Relaxed structures from a DFT study of Sb on Mo's site in MoSe2 (P63/mmc)

They can include metastable forms and reference structures, such as a clean host or a free molecule. Learned potentials proposed many of the starting structures, and made any amorphous part.

A periodic cell (Mo17SbSe36, charge -3), relaxed in DD-RSH-CAM:
54
Lattice="9.916 0 0 4.958 8.5875 0 0 0 13.0926" pbc="T T T"
Se 8.07 0.828 1.494
Se 1.8 0.855 1.565
Se 4.966 0.931 1.587
Se 9.918 3.977 1.573
Se 8.284 6.681 1.625
Se 11.563 6.688 1.599
Se 3.285 3.793 1.655
Se 6.622 3.806 1.659
Se 4.964 6.671 1.664
Sb 9.843 1.846 3.274
Mo 3.394 1.859 3.273
Mo 6.524 1.874 3.269
Mo 4.946 4.746 3.273
Mo 8.261 4.826 3.272
Mo 11.577 4.847 3.273
Mo 6.665 7.578 3.274
Mo 9.927 7.633 3.273
Mo 13.165 7.557 3.277
Se 3.285 3.792 4.891
Se 6.624 3.804 4.882
Se 4.965 6.668 4.888
Se 8.285 6.68 4.921
Se 11.562 6.681 4.949
Se 1.805 0.852 4.98
Se 4.972 0.929 4.957
Se 9.917 3.971 4.974
Se 8.071 0.828 5.051
Se 3.307 1.894 8.18
Se 6.612 1.894 8.177
Se 9.916 1.899 8.176
Se 4.959 4.761 8.169
Se 8.262 4.756 8.18
Se 11.568 4.755 8.179
Se 6.606 7.614 8.177
Se 9.916 7.624 8.179
Se 13.226 7.625 8.175
Mo 1.656 0.942 9.816
Mo 4.964 0.949 9.824
Mo 8.27 0.945 9.819
Mo 3.314 3.808 9.819
Mo 6.609 3.806 9.816
Mo 9.919 3.808 9.823
Mo 4.959 6.664 9.822
Mo 8.265 6.669 9.82
Mo 11.578 6.669 9.815
Se 3.302 1.894 11.462
Se 6.617 1.895 11.465
Se 9.919 1.893 11.464
Se 4.963 4.756 11.47
Se 8.255 4.756 11.461
Se 11.571 4.759 11.459
Se 6.608 7.619 11.461
Se 9.919 7.618 11.46
Se 13.222 7.621 11.462

A periodic cell (Mo17SbSe36, charge -1, net moment 2 μB), relaxed in DD-RSH-CAM with forces of up to 0.12 eV/Å left:
54
Lattice="9.916 0 0 4.958 8.5875 0 0 0 13.0926" pbc="T T T"
Se 1.801 0.837 1.564
Se 4.954 0.946 1.595
Se 8.123 0.87 1.589
Se 3.3 3.82 1.648
Se 6.618 3.818 1.647
Se 9.89 3.997 1.571
Se 8.302 6.698 1.581
Se 11.552 6.685 1.593
Se 4.96 6.698 1.654
Mo 3.381 1.898 3.27
Mo 6.514 1.896 3.269
Sb 9.992 1.956 3.271
Mo 4.96 4.776 3.27
Mo 11.588 4.848 3.27
Mo 8.232 4.879 3.269
Mo 6.705 7.551 3.27
Mo 9.916 7.633 3.27
Mo 13.146 7.559 3.271
Se 4.955 0.945 4.944
Se 3.3 3.819 4.892
Se 6.619 3.817 4.891
Se 4.96 6.697 4.887
Se 11.551 6.684 4.947
Se 1.804 0.836 4.975
Se 8.123 0.87 4.951
Se 9.89 3.995 4.97
Se 8.302 6.697 4.959
Se 3.304 1.908 8.179
Se 6.61 1.907 8.178
Se 9.915 1.908 8.177
Se 4.957 4.771 8.175
Se 8.261 4.769 8.179
Se 11.568 4.769 8.178
Se 6.607 7.631 8.179
Se 9.915 7.635 8.18
Se 13.221 7.634 8.177
Mo 1.656 0.957 9.816
Mo 4.961 0.959 9.817
Mo 8.267 0.958 9.816
Mo 3.309 3.82 9.816
Mo 6.611 3.82 9.815
Mo 9.919 3.82 9.816
Mo 4.96 6.681 9.816
Mo 8.266 6.682 9.816
Mo 11.573 6.682 9.815
Se 3.303 1.908 11.454
Se 6.611 1.907 11.455
Se 9.915 1.907 11.455
Se 4.957 4.769 11.457
Se 8.26 4.769 11.452
Se 11.568 4.77 11.453
Se 6.608 7.632 11.453
Se 9.916 7.632 11.452
Se 13.22 7.633 11.454

A periodic cell (Mo17SbSe36, charge -1), relaxed in DD-RSH-CAM:
54
Lattice="9.916 0 0 4.958 8.5875 0 0 0 13.0926" pbc="T T T"
Se 1.775 0.842 1.604
Se 4.963 0.946 1.577
Se 3.286 3.809 1.648
Se 6.609 3.826 1.65
Se 9.884 3.989 1.6
Se 8.294 6.699 1.605
Se 11.558 6.694 1.583
Se 8.176 0.901 1.651
Se 4.961 6.671 1.651
Mo 3.392 1.877 3.27
Mo 6.508 1.892 3.269
Sb 10.014 1.978 3.27
Mo 4.946 4.761 3.27
Mo 8.237 4.864 3.27
Mo 11.58 4.862 3.27
Mo 6.675 7.561 3.27
Mo 9.924 7.641 3.27
Mo 13.157 7.555 3.27
Se 1.777 0.841 4.935
Se 8.177 0.899 4.889
Se 3.285 3.809 4.892
Se 6.609 3.825 4.888
Se 9.884 3.986 4.94
Se 4.962 6.67 4.89
Se 8.294 6.699 4.934
Se 4.963 0.945 4.962
Se 11.558 6.694 4.957
Se 3.304 1.907 8.178
Se 6.611 1.906 8.176
Se 9.914 1.907 8.177
Se 4.956 4.769 8.176
Se 8.262 4.769 8.178
Se 11.567 4.769 8.178
Se 6.608 7.631 8.179
Se 9.916 7.634 8.18
Se 13.22 7.634 8.176
Mo 1.655 0.956 9.816
Mo 4.961 0.959 9.816
Mo 8.266 0.957 9.816
Mo 3.307 3.819 9.816
Mo 6.612 3.818 9.816
Mo 9.918 3.82 9.817
Mo 4.959 6.681 9.816
Mo 8.265 6.682 9.816
Mo 11.573 6.682 9.816
Se 3.303 1.907 11.455
Se 6.611 1.907 11.456
Se 9.915 1.907 11.455
Se 4.956 4.769 11.456
Se 8.26 4.769 11.453
Se 11.568 4.77 11.454
Se 6.608 7.633 11.454
Se 9.916 7.633 11.453
Se 13.22 7.634 11.456

A periodic cell (Mo17SbSe36, net moment 3 μB), relaxed in DD-RSH-CAM:
54
Lattice="9.916 0 0 4.958 8.5875 0 0 0 13.0926" pbc="T T T"
Se 1.807 0.847 1.577
Se 4.969 0.934 1.571
Se 8.117 0.868 1.571
Se 9.903 4.012 1.578
Se 4.959 6.683 1.649
Se 8.295 6.704 1.575
Se 11.555 6.709 1.575
Se 3.281 3.805 1.659
Se 6.62 3.815 1.65
Mo 3.418 1.857 3.27
Mo 6.507 1.88 3.269
Sb 9.936 1.929 3.27
Mo 4.953 4.766 3.27
Mo 8.23 4.889 3.27
Mo 11.579 4.898 3.27
Mo 6.688 7.545 3.27
Mo 9.927 7.647 3.27
Mo 13.152 7.556 3.271
Se 3.281 3.805 4.881
Se 6.62 3.814 4.888
Se 4.96 6.682 4.892
Se 1.809 0.846 4.962
Se 4.971 0.933 4.968
Se 8.116 0.867 4.969
Se 9.903 4.011 4.963
Se 8.296 6.702 4.965
Se 11.554 6.707 4.965
Se 3.305 1.908 8.18
Se 6.611 1.908 8.18
Se 9.916 1.909 8.178
Se 4.957 4.77 8.177
Se 8.261 4.77 8.18
Se 11.569 4.77 8.179
Se 6.608 7.632 8.181
Se 9.916 7.635 8.182
Se 13.223 7.634 8.179
Mo 1.656 0.958 9.816
Mo 4.963 0.96 9.817
Mo 8.269 0.959 9.816
Mo 3.31 3.821 9.816
Mo 6.612 3.821 9.815
Mo 9.92 3.821 9.816
Mo 4.962 6.68 9.816
Mo 8.267 6.683 9.816
Mo 11.574 6.683 9.815
Se 9.917 7.632 11.45
Se 3.305 1.908 11.453
Se 6.612 1.909 11.453
Se 9.916 1.908 11.454
Se 4.957 4.769 11.455
Se 8.261 4.769 11.451
Se 11.569 4.771 11.451
Se 6.609 7.632 11.451
Se 13.222 7.633 11.452

A periodic cell (Mo17SbSe36, net moment 1 μB), relaxed in DD-RSH-CAM with forces of up to 0.15 eV/Å left:
54
Lattice="9.916 0 0 4.958 8.5875 0 0 0 13.0926" pbc="T T T"
Se 1.777 0.863 1.626
Se 4.966 0.938 1.583
Se 8.144 0.88 1.633
Se 6.614 3.818 1.644
Se 9.901 3.978 1.623
Se 4.959 6.681 1.647
Se 8.297 6.703 1.564
Se 11.555 6.7 1.586
Se 3.292 3.812 1.661
Mo 3.411 1.868 3.27
Mo 6.51 1.891 3.269
Sb 9.949 1.941 3.27
Mo 4.957 4.77 3.27
Mo 8.219 4.899 3.27
Mo 11.58 4.885 3.27
Mo 6.699 7.529 3.27
Mo 9.918 7.637 3.27
Mo 13.154 7.557 3.27
Se 1.779 0.862 4.914
Se 8.145 0.879 4.907
Se 3.292 3.812 4.879
Se 6.614 3.818 4.894
Se 9.902 3.976 4.916
Se 4.959 6.68 4.894
Se 4.966 0.937 4.956
Se 8.298 6.702 4.975
Se 11.555 6.699 4.954
Se 3.306 1.907 8.179
Se 6.611 1.907 8.18
Se 9.917 1.908 8.178
Se 4.956 4.769 8.177
Se 8.262 4.769 8.18
Se 11.569 4.771 8.178
Se 6.609 7.632 8.182
Se 9.917 7.635 8.181
Se 13.222 7.633 8.179
Mo 1.656 0.958 9.816
Mo 4.962 0.959 9.816
Mo 8.268 0.958 9.816
Mo 3.308 3.82 9.816
Mo 6.612 3.82 9.816
Mo 9.92 3.821 9.816
Mo 4.961 6.68 9.816
Mo 8.267 6.683 9.816
Mo 11.573 6.682 9.816
Se 3.305 1.908 11.454
Se 6.611 1.908 11.453
Se 9.916 1.909 11.453
Se 4.956 4.769 11.454
Se 8.261 4.77 11.45
Se 11.569 4.771 11.453
Se 6.609 7.633 11.452
Se 9.917 7.633 11.451
Se 13.221 7.634 11.452

A periodic cell (Mo17SbSe36, charge -2, atomic moments summing to 0.7 μB), relaxed in r2SCAN+rVV10 with forces of up to 0.21 eV/Å left:
54
Lattice="9.916 0 0 4.958 8.5875 0 0 0 13.0926" pbc="T T T"
Se 1.799 0.843 1.536
Se 4.957 0.931 1.56
Se 8.136 0.872 1.565
Se 3.288 3.795 1.626
Se 6.622 3.804 1.64
Se 9.902 3.959 1.575
Se 4.963 6.658 1.634
Se 8.28 6.687 1.596
Se 11.561 6.684 1.575
Mo 3.393 1.866 3.273
Mo 6.51 1.865 3.272
Sb 9.981 1.867 3.274
Mo 4.938 4.74 3.273
Mo 8.258 4.844 3.273
Mo 11.585 4.843 3.273
Mo 13.172 7.549 3.275
Mo 6.661 7.566 3.274
Mo 9.917 7.635 3.273
Se 3.288 3.795 4.92
Se 6.623 3.803 4.903
Se 4.964 6.656 4.916
Se 8.281 6.686 4.95
Se 1.804 0.841 5.01
Se 4.959 0.93 4.985
Se 8.137 0.87 4.982
Se 9.902 3.954 4.972
Se 11.561 6.682 4.973
Se 3.304 1.895 8.16
Se 6.61 1.891 8.158
Se 9.913 1.896 8.157
Se 4.957 4.756 8.153
Se 8.261 4.755 8.16
Se 11.566 4.757 8.158
Se 6.604 7.616 8.161
Se 9.914 7.621 8.159
Se 13.22 7.62 8.155
Mo 1.655 0.943 9.818
Mo 4.961 0.945 9.821
Mo 8.268 0.943 9.819
Mo 3.31 3.808 9.819
Mo 6.611 3.804 9.818
Mo 9.919 3.808 9.821
Mo 4.957 6.665 9.82
Mo 8.265 6.668 9.82
Mo 11.574 6.669 9.818
Se 3.302 1.895 11.48
Se 6.612 1.892 11.483
Se 9.914 1.894 11.482
Se 4.958 4.755 11.486
Se 8.257 4.756 11.479
Se 11.568 4.758 11.48
Se 6.605 7.619 11.478
Se 9.915 7.618 11.48
Se 13.219 7.62 11.482
